{"formula": "cesium strontium cadmium antimonide (Cs₂SrCdSb₂)", "sg": "Pmc2₁", "xc": "r²SCAN+rVV10", "mean Bader charge on cesium atoms [e]": 0.64, "mean Bader charge on strontium atoms [e]": 1.41, "mean Bader charge on cadmium atoms [e]": 0.15, "mean Bader charge on antimony atoms [e]": -1.42}
{"formula": "yttrium ruthenium silicide (Y₂RuSi₂)", "sg": "P4/mbm", "xc": "DFT (r2SCAN)", "average Bader volume per Y atom [Å3]": 15.0, "average Bader volume per Ru atom [Å3]": 24.2, "average Bader volume per Si atom [Å3]": 20.7}
{"formula": "Sn2OF2", "sg": "C2/m", "xc": "r²SCAN+rVV10", "atomic volume [Å3/atom]": 18.0, "measured": "volume 18.87 Å³/atom (diffraction)"}
{"formula": "intermetallic Ca₄Mg₃Ga", "sg": "P4/mmm", "xc": "DFT (r2SCAN)", "Im ε_inter at ħω = 0.5 eV": 70, "Im ε_inter at ħω = 0.75 eV": 19, "Im ε_inter at ħω = 1 eV": 9.4, "Im ε_inter at ħω = 1.25 eV": 8.5, "Im ε_inter at ħω = 1.5 eV": 13, "Im ε_inter at ħω = 2 eV": 9.4}
{"formula": "weberite-type Dy₃TaO₇", "sg": "C222₁", "xc": "DFT (r2SCAN)", "remark": "4f levels left out", "band-gap shift per unit pressure [meV/GPa]": -0.5, "calculated bandgap volume deformation potential α_V [eV]": 0.08, "bulk modulus [GPa]": 149}
{"formula": "barium tin vanadium fluoride (BaSnVF₆)", "sg": "P1", "xc": "r²SCAN+U", "Ba-site V_zz [×10²¹ V/m²]": -5.36, "Ba quadrupolar asymmetry parameter η_Q": 0.28, "modulus of the barium nuclear quadrupole coupling e²Qq/h [MHz]": 30.6, "highest-frequency Ba NQR line [MHz]": 15.5, "Sn-site V_zz [×10²¹ V/m²]": -17.4, "Sn quadrupolar asymmetry parameter η_Q": 0.42}
{"formula": "indium tin selenide (In₂Sn₂Se₅)", "sg": "C2/m", "xc": "r²SCAN+rVV10", "average Bader volume per In atom [Å3]": 22.2, "average Bader volume per Sn atom [Å3]": 24.2, "average Bader volume per Se atom [Å3]": 36.1}
{"formula": "cesium copper iridium fluoride (Cs₂Cu₃IrF₁₂)", "sg": "R3̄m", "xc": "r²SCAN+U", "formation enthalpy [eV per atom]": -2.17}
{"formula": "Pd8CuSb2", "sg": "Immm", "xc": "DFT (r2SCAN)", "absorption cross section per unit volume of a small sphere in water from 400 to 700 nm [μm²/μm³]": 19, "absorption cross section per unit volume of a small sphere in water from 700 to 1350 nm [μm²/μm³]": 4.5}
{"formula": "intermetallic Mg₅Ni₆Ga", "sg": "Immm", "xc": "DFT (r2SCAN)", "ρλ along the worst axis [×10⁻¹⁶ Ω m²]": 14.4, "current spin polarization [%]": 50}
{"formula": "V8Ga", "sg": "I4/mmm", "xc": "DFT (r2SCAN)", "mean Bader charge on vanadium atoms [e]": 0.13, "mean Bader charge on gallium atoms [e]": -1.02}
{"formula": "bismuth nickel hafnium oxide (Bi₂NiHfO₆)", "sg": "P2₁/c", "xc": "r²SCAN+U shifted to the HSE06 gap", "index of refraction along b at a wavelength of 589 nm": 2.47, "589 nm index of refraction with vibration direction nearly normal to (001)": 2.49, "RI at 589 nm (vibration direction 10° from a)": 2.52}